Computed values

PdTe2 (Pa-3) (at 2 GPa) was studied in PBE, where its average volume per atom equals 24.8 Å3/atom. Experimentally, PdTe2 (P-3m1) at ambient pressure has a volume of 23.90 Å³/atom (113 K, diffraction). Within PBEsol, Ba3Ti2SnO9 (#65) is found to have a unit-cell edge length a of 5.692 Å, a unit-cell parameter b of 17.08 Å, a c lattice constant of 4.038 Å, a mass density of 6.518 g/cm3, a mean NN distance of 2.148 Å and a minimum first-shell coordination distance d_min of Ba of 2.764 Å. Within r2SCAN, Mn3GeC (#221) is found to have a mean density of states in a window of roughly ±0.2 eV centred on EF of 0.937 states/eV per atom, a spin polarization near EF of -29.96 % and a highest spin magnetic moment among all atomic sites of 2.689 μB. Within PET-MAD-S 1.6+D3(BJ) (machine-learned potential), ordered Sc0.5In0.5N (#166) (ε_[1-100] = -1.2%, uniaxial) is found to have an average volume per atom of 11.7 Å3/atom.